Calculated properties

FeB-type TiSi in Pnma, (001) surface, 7.4 Å film | WC | calculated bandgap 0.00 eV [measured: bulk TiSi (Pnma): band gap = 0 eV (metallic, no gap)]
B1 LiH | GW (G₀W₀@PBEsol) | calculated bandgap 4.66 eV
GaAl2N2As in P21, (100) surface, 5.2 Å film | HSE06@PBE | calculated bandgap 2.27 eV
Sr₄AlIn₃Sn₄ in P3m1 | GGA-PBEsol | calculated bandgap 0.00 eV
Hf2Se3S in Cm, sheet, 3 layers | PBE+D3(BJ) | calculated bandgap 0.44 eV [measured: bulk Hf2Se3S (alloy, P-3m1): band gap = 1.35 eV (300 K, optical absorption edge)]
ZrS3, sheet | vdW-DF2 | calculated bandgap 1.21 eV
LiO₄Cl in Cmcm | GGA-PBE | calculated bandgap 5.74 eV
(101)-oriented AuTl₂ surface in I4/mcm, 11.1 Å thick film | GGA-PBEsol | calculated bandgap 0.00 eV [measured: bulk AuTl2 (CuAl2 type (C16), metastable, I4/mcm): band gap = 0 eV (a metal, no gap)]
(0001)-oriented corundum-type Ga₂O₃ surface, 6.7 Å thick film | HSE06@PBE | calculated bandgap 4.72 eV [measured: bulk Ga2O3 (α, corundum, R-3c): band gap = 5.1 eV]
Bi₂Sb₂SeTe₅ in Pm, nanosheet, 3-layer slab | rVV10 | calculated bandgap 0.28 eV
ZrTi₂ in P6/mmm | WC | calculated bandgap 0.00 eV
Hf₂ZrS₂Se₄ in Cm, nanosheet, 2-layer slab | PBE0@PBE | calculated bandgap 1.93 eV
(11-20)-oriented ZnSiN₂ surface in R3m, 9.2 Å thick film | HSE06@PBE | calculated bandgap 2.47 eV
CrBr₂Cl, nanosheet | GGA-PBEsol | calculated bandgap 1.55 eV
orthorhombic GeS in Pnma, sheet, 2 layers | rev-vdW-DF2 | calculated bandgap 1.41 eV [measured: GeS (Pnma): band gap = 1.6 eV (nanostructure, 60 layers, absorption edge)]
(010)-oriented Mg₂SnO₄ surface in Pbam, 4.9 Å thick film | PBE0@PBE | calculated bandgap 5.36 eV
(311)-oriented fcc Mg surface, 9.5 Å thick film | GGA-PBEsol | calculated bandgap 0.00 eV [measured: bulk Mg (P63/mmc): band gap = 0 eV (a metal, no gap)]
GeSiO₃ in R-3, nanosheet, 2-layer slab | HSE06@PBE | calculated bandgap 4.22 eV
HfTa₃Se₃O₅ in Pmm2 | r²SCAN | calculated bandgap 0.00 eV
CaMg2Sb2 in P-3m1, (0001) surface, 22.4 Å film | HSE06@PBE | calculated bandgap 1.70 eV
InSn, (010) slab, approx. thickness: 10 Å, orientation: {110} (parent cubic basis), substitution: Tl for outermost In | GGA-PBE | calculated bandgap 0.00 eV
HfNiSi, (110) slab, thickness ≈ 10 Å, indices referred to the ordered cell | GGA-PBE | calculated bandgap 0.00 eV
(10-10)-oriented wurtzite AlP surface in P6₃mc, 10.1 Å thick film | r²SCAN | calculated bandgap 2.17 eV [measured: bulk AlP (F-43m): band gap = 2.49 eV]
InGaO₃ in R3c | HSEsol | calculated bandgap 3.29 eV [measured: InGaO3 (β-Ga2O3 type, C2/m): band gap = 3.3 eV (approximate)]
(010)-oriented ordered ZnS₀.₅Se₀.₅ surface in Pmc2₁, 13.7 Å thick film | HSE06@PBE | calculated bandgap 2.64 eV
Cd8Zn4Se3S5Te4 in P1 | HSE06@PBE | calculated bandgap 1.52 eV
CoBr₃ in P6₃/mcm | HSE | calculated bandgap 2.15 eV
(001)-oriented KSbSe₂ surface in P2/c, 12.5 Å thick film | HSE06@PBE (remark: doubtful: the step to a band edge, which was taken from another method's bands, may not hold here) | calculated bandgap 1.80 eV
ordered Sn₀.₅Si₀.₅O₂, (010) slab, film thickness ca. 9 Å, Miller indices {100} in the underlying tetragonal lattice, S substitution at the outermost O positions | GGA-PBEsol | calculated bandgap 1.17 eV
wurtzite InAs | rev-vdW-DF2 | calculated bandgap 0.00 eV [measured: InAs (wurtzite, P63mc): band gap = 0.44 eV (nanostructure, 300 K, polarized photocurrent spectroscopy)]
MnFeSSe in Pmm2 | rVV10 (remark: doubtful) | calculated bandgap 0.00 eV
YSc₂InGa₂N₆ in Cm | HSE | calculated bandgap 2.48 eV